Formula; Symmetry; Case; Theory; Remark; Result; lab value
MgLi2GeS4; #82; -; rev-vdW-DF2; -; "calculated largest eigenvalue gap in the neighborhood of the Fermi level 2.928 eV; calculated HOMO-LUMO energy gap ΔEHL 2.928 eV"; -
Al2InAs2Sb; #119; -; r²SCAN+D3(BJ); -; "calculated largest eigenvalue gap in the neighborhood of the Fermi level 1.184 eV; calculated HOMO-LUMO energy gap ΔEHL 1.184 eV"; -
Zn4Cd2S5Se; #160; -; LDA; -; "calculated largest eigenvalue gap in the neighborhood of the Fermi level 0.457 eV; calculated HOMO-LUMO energy gap ΔEHL 0.457 eV"; -
ZnTe2V2O10; P-1; neutral Te vacancy, 30-atom cell; rev-vdW-DF2; -; "calculated largest eigenvalue gap in the neighborhood of the Fermi level 1.372 eV; calculated HOMO-LUMO energy gap ΔEHL 1.372 eV"; -
ZnGeO3 ilmenite; -; W incorporated on the Zn sublattice (WZn), site fraction 1/8; HSE06; doubtful: the moment doesn't fit the electron count, so bands are partly filled on this k-mesh; "calculated largest eigenvalue gap in the neighborhood of the Fermi level 3.086 eV; calculated HOMO-LUMO energy gap ΔEHL 0.000 eV; total spin moment ms of the cell 3 Bohr magnetons; maximum local spin moment 1.715 Bohr magnetons"; -
HCuOF; #14; -; HSE06; -; "calculated largest eigenvalue gap in the neighborhood of the Fermi level 4.219 eV; calculated HOMO-LUMO energy gap ΔEHL 4.219 eV; maximum local spin moment 0.796 Bohr magnetons"; -
CdGa4O7; C2/c; Hg substituting for Ga (site 2 of 2), 1 in 8; GAM; -; "calculated largest eigenvalue gap in the neighborhood of the Fermi level 1.559 eV; calculated HOMO-LUMO energy gap ΔEHL 0.214 eV"; -
CaScCuS3 (calcium scandium copper sulfide); #63; Cl incorporated on the S sublattice (ClS) (5-fold site), site fraction 1/18; HSE06; -; "calculated largest eigenvalue gap in the neighborhood of the Fermi level 1.780 eV; calculated HOMO-LUMO energy gap ΔEHL 0.000 eV"; -
In2Ga3Al3Sb8 (indium gallium aluminum antimonide); #1; -; r²SCAN0; -; "calculated largest eigenvalue gap in the neighborhood of the Fermi level 1.574 eV; calculated HOMO-LUMO energy gap ΔEHL 1.574 eV"; -
CsMg3CdAs3; Pmm2; -; B1WC; -; "calculated largest eigenvalue gap in the neighborhood of the Fermi level 1.823 eV; calculated HOMO-LUMO energy gap ΔEHL 1.823 eV"; -
Li4MoO5; P-1; Se substituting for O (site 1 of 5), 1 in 20; HISS; -; "calculated largest eigenvalue gap in the neighborhood of the Fermi level 3.001 eV; calculated HOMO-LUMO energy gap ΔEHL 3.001 eV"; -
Sn3Ge4Te7; Cm; -; M06-SX; -; "calculated largest eigenvalue gap in the neighborhood of the Fermi level 0.699 eV; calculated HOMO-LUMO energy gap ΔEHL 0.699 eV"; -
cubic antiperovskite Ca3GeO; #221; -; HSE06; -; "calculated largest eigenvalue gap in the neighborhood of the Fermi level 0.486 eV; calculated HOMO-LUMO energy gap ΔEHL 0.486 eV"; Ca3GeO (Imma): band gap = 0.8 eV (powder, diffuse reflectance)
SnZrCl6; R-3; Ge substituting for Sn, 1 in 4; r²SCAN; doubtful: the cells may differ in a second way, such as a distortion that only some of them made, so their differences needn't come from the stated change; "calculated largest eigenvalue gap in the neighborhood of the Fermi level 2.758 eV; calculated HOMO-LUMO energy gap ΔEHL 2.758 eV"; -
Ag3AuS2; C2/c; neutral O interstitial, 24-atom cell; r²SCAN; -; "calculated largest eigenvalue gap in the neighborhood of the Fermi level 1.142 eV; calculated HOMO-LUMO energy gap ΔEHL 1.142 eV"; -
CaWO4; I41/a; Cd substituting for Ca, 1 in 8; HSE06; -; "calculated largest eigenvalue gap in the neighborhood of the Fermi level 5.345 eV; calculated HOMO-LUMO energy gap ΔEHL 5.345 eV"; -
GeSi7; Pmn21; Sn substituting for Ge, 1 in 4; LAK; -; "calculated largest eigenvalue gap in the neighborhood of the Fermi level 0.884 eV; calculated HOMO-LUMO energy gap ΔEHL 0.884 eV"; -
GaAs (gallium arsenide); -; -; HSE06; -; "calculated largest eigenvalue gap in the neighborhood of the Fermi level 1.360 eV; calculated HOMO-LUMO energy gap ΔEHL 1.360 eV"; band gap = 1.4 eV (zincblende)
Ga7P6As; #8; neutral missing P atom (VP) (site 6 of 6), supercell of 28 atoms; r²SCAN+D3(BJ); -; "calculated largest eigenvalue gap in the neighborhood of the Fermi level 0.551 eV; calculated HOMO-LUMO energy gap ΔEHL 0.000 eV"; -
NaO2Br; #14; -; LDA; -; "calculated largest eigenvalue gap in the neighborhood of the Fermi level 2.014 eV; calculated HOMO-LUMO energy gap ΔEHL 2.014 eV"; -
Zn5S2SeTe2; #8; -; SCAN0; -; "calculated largest eigenvalue gap in the neighborhood of the Fermi level 2.787 eV; calculated HOMO-LUMO energy gap ΔEHL 2.787 eV"; -
HgAgSBr; #51; Te incorporated on the S sublattice (TeS), site fraction 1/8; PBEsol; -; "calculated largest eigenvalue gap in the neighborhood of the Fermi level 1.008 eV; calculated HOMO-LUMO energy gap ΔEHL 1.008 eV"; -
Ga5As3Sb2; Cm; neutral Ga vacancy (next to 4 As), 30-atom cell; HSE06; -; "calculated largest eigenvalue gap in the neighborhood of the Fermi level 0.727 eV; calculated HOMO-LUMO energy gap ΔEHL 0.000 eV"; "GaAs0.6Sb0.4 (alloy, F-43m): band gap = 0.95 eV (298 K, E0 transition; flash-evaporated films and bulk samples, optical measurement)"
Cd3Se2Te; #119; neutral Te self-interstitial (Te_i), supercell of 30 atoms; r²SCAN0; -; "calculated largest eigenvalue gap in the neighborhood of the Fermi level 2.247 eV; calculated HOMO-LUMO energy gap ΔEHL 2.247 eV"; -